Computed values

| compound | space group | system | experiment | method | remark | result |
|---|---|---|---|---|---|---|
| NiGaAlO4 | Imma | neutral Ga-on-Ni antisite, 28-atom cell | - | r2SCAN+rVV10 | not the ground state; doubtful: the moment doesn't fit the electron count, so bands are partly filled on this k-mesh | calculated widest DOS gap near the Fermi level E_F 1.564 eV; calculated E_gap (HOMO-LUMO) 0.000 eV |
| Zn4P6N12S | I-43m | arsenic incorporated on the phosphorus sublattice, 1 in every 12 substituted | - | RS-DDH | - | calculated widest DOS gap near the Fermi level E_F 6.267 eV; calculated E_gap (HOMO-LUMO) 6.267 eV |
| In3Ga3As4Sb2 | Pmm2 | phosphorus incorporated on the antimony sublattice (next to 4 In), 1 in every 4 substituted | - | PBEsol0+SOC | - | calculated widest DOS gap near the Fermi level E_F 0.982 eV; calculated E_gap (HOMO-LUMO) 0.982 eV |
| AgAsO3 | R-3 | neutral arsenic self-interstitial, calculated in a cell of 30 atoms | - | HSE06 | - | calculated widest DOS gap near the Fermi level E_F 2.607 eV; calculated E_gap (HOMO-LUMO) 0.000 eV |
| sodium lithium tin bromide NaLiSn2Br6 | R3 | - | - | LC-ωPBE | - | calculated widest DOS gap near the Fermi level E_F 7.319 eV; calculated E_gap (HOMO-LUMO) 7.319 eV |
| Li2Co3NbO8 | P63mc | - | - | LDA+U | - | calculated widest DOS gap near the Fermi level E_F 1.548 eV; calculated E_gap (HOMO-LUMO) 1.548 eV |
| Ga4Al4Te3Se5 | P3m1 | - | - | DSH | - | calculated widest DOS gap near the Fermi level E_F 1.603 eV; calculated E_gap (HOMO-LUMO) 1.603 eV |
| BaSbAsO6 | P312 | neutral hydrogen in an interstitial position, calculated in a cell of 27 atoms | - | DSH | doubtful | calculated widest DOS gap near the Fermi level E_F 3.277 eV |
| NaAgMnTe2 | P3m1 | S substituting for Te (next to 1 Ag and 3 Mn), 1 in 12 | - | r2SCAN | not the ground state | calculated widest DOS gap near the Fermi level E_F 0.878 eV; calculated E_gap (HOMO-LUMO) 0.878 eV |
| sodium bismuth tantalum oxide NaBi2TaO6 | R3 | molybdenum incorporated on the tantalum sublattice, 1 in every 4 substituted | - | HSE06 | doubtful | calculated widest DOS gap near the Fermi level E_F 2.463 eV |
| PbSnSSe | P21/m | neutral lead self-interstitial, calculated in a cell of 32 atoms | - | r2SCAN | - | calculated widest DOS gap near the Fermi level E_F 0.243 eV; calculated E_gap (HOMO-LUMO) 0.243 eV |
| InGa2P2As | P3m1 | - | - | HSE06 | - | calculated widest DOS gap near the Fermi level E_F 1.462 eV; calculated E_gap (HOMO-LUMO) 1.462 eV |
| NaSr2LaS4 | P2/m | neutral Sr vacancy (site 2 of 2), 32-atom cell | - | HSE06 | - | calculated widest DOS gap near the Fermi level E_F 1.803 eV; calculated E_gap (HOMO-LUMO) 0.415 eV; net spin magnetisation per cell 2 Bohr magnetons; maximum atom-resolved spin moment 0.417 Bohr magnetons |
| strontium gallium oxide SrGa2O4 | Ama2 | - | SrGa2O4 (phase not stated): optical gap = 4.7 eV (optical absorption) | DD-RSH-CAM | - | calculated widest DOS gap near the Fermi level E_F 6.535 eV; calculated E_gap (HOMO-LUMO) 6.535 eV |
| Sr2SiS4 | P21/m | O substituting for S (site 2 of 3), 1 in 16 | Sr2SiS4 (P21/m): optical gap = 4.35 eV (roughly, the onset of absorption, at an unstated temperature, by diffuse reflectance, on a powder) | EV93 | - | calculated widest DOS gap near the Fermi level E_F 3.578 eV; calculated E_gap (HOMO-LUMO) 3.578 eV |
| β-B3Si | - | - | band gap = 2.0 eV (diffuse reflectance) | GW (G0W0 from HSE06) | - | calculated widest DOS gap near the Fermi level E_F 2.308 eV; calculated E_gap (HOMO-LUMO) 2.308 eV |
| Ge6S3SeTe2 | P1 | - | - | HSE03 | - | calculated widest DOS gap near the Fermi level E_F 0.312 eV; calculated E_gap (HOMO-LUMO) 0.312 eV |
| SnSSe | - | Sb substituting for S in a sheet, 1 in 12 | - | HSE06 | - | calculated widest DOS gap near the Fermi level E_F 0.870 eV; calculated E_gap (HOMO-LUMO) 0.870 eV; net spin magnetisation per cell 1 Bohr magnetons; maximum atom-resolved spin moment 0.356 Bohr magnetons |
| hexagonal YGaO3 | P63cm | Sc substituting for Y (site 1 of 2), 1 in 6 | - | HSE12 | - | calculated widest DOS gap near the Fermi level E_F 5.285 eV; calculated E_gap (HOMO-LUMO) 5.285 eV |
| sodium lithium tantalum sulfide Na2LiTaS4 | P-42m | neutral lithium vacancy, calculated in a cell of 32 atoms | - | DD-r2SCANH | - | calculated widest DOS gap near the Fermi level E_F 4.250 eV; calculated E_gap (HOMO-LUMO) 0.000 eV; net spin magnetisation per cell 1 Bohr magnetons; maximum atom-resolved spin moment 0.169 Bohr magnetons |
| orthorhombic LaInO3 | Pnma | lutetium incorporated on the lanthanum sublattice, 1 in every 8 substituted | - | HISS | - | calculated widest DOS gap near the Fermi level E_F 5.277 eV; calculated E_gap (HOMO-LUMO) 5.277 eV |
| In3Al3As4Sb2 | C222 | - | - | r2SCAN | - | calculated widest DOS gap near the Fermi level E_F 0.948 eV; calculated E_gap (HOMO-LUMO) 0.948 eV |
| Sr2H3NO6 | P-62m | - | - | PBEsol | - | calculated widest DOS gap near the Fermi level E_F 2.866 eV; calculated E_gap (HOMO-LUMO) 2.866 eV |
| Ga6P5Sb | P3m1 | - | - | HSE06 | - | calculated widest DOS gap near the Fermi level E_F 0.240 eV; calculated E_gap (HOMO-LUMO) 0.240 eV |
| strontium bismuth oxide Sr2Bi2O5 | P21/m | zirconium incorporated on the bismuth sublattice (site 1 of 2), 1 in every 8 substituted | - | HSE06 | - | calculated widest DOS gap near the Fermi level E_F 3.116 eV; calculated E_gap (HOMO-LUMO) 0.000 eV |
| CdZn3S3Se | P3m1 | - | - | r2SCAN+D3(BJ) | - | calculated widest DOS gap near the Fermi level E_F 1.250 eV; calculated E_gap (HOMO-LUMO) 1.250 eV |
| indium gallium aluminum nitride In2GaAlN4 | I-4 | - | - | r2SCAN | - | calculated widest DOS gap near the Fermi level E_F 1.362 eV; calculated E_gap (HOMO-LUMO) 1.362 eV |
| Be2La2O5 | C2/c | N substituting for O (site 3 of 4), 1 in 20 | - | r2SCAN+D3(BJ) | - | calculated widest DOS gap near the Fermi level E_F 3.069 eV; calculated E_gap (HOMO-LUMO) 1.050 eV |
| LiNiSO4F | P-1 | neutral S-on-Ni antisite (site 1 of 2), 32-atom cell | - | HSE06 | - | calculated widest DOS gap near the Fermi level E_F 3.005 eV; calculated E_gap (HOMO-LUMO) 3.005 eV; net spin magnetisation per cell 0.000 Bohr magnetons; maximum atom-resolved spin moment 1.780 Bohr magnetons |
| scandium zinc vanadium oxide Sc2ZnVO6 | P1 | fluorine incorporated on the oxygen sublattice (site 3 of 6), 1 in every 18 substituted | - | vdW-DF-C09 | doubtful | calculated widest DOS gap near the Fermi level E_F 2.333 eV |
| wurtzite ZnS | - | carbon incorporated on the zinc sublattice, 1 in every 24 substituted | undoped ZnS (2H, P63mc): band gap = 3.91 eV (2 K, gap at Gamma) | revM06 | doubtful | calculated widest DOS gap near the Fermi level E_F 2.888 eV |
| TlBC4N4 | C2/c | neutral N-on-B antisite, 40-atom cell | - | PBE0 | - | calculated widest DOS gap near the Fermi level E_F 4.547 eV; calculated E_gap (HOMO-LUMO) 4.547 eV |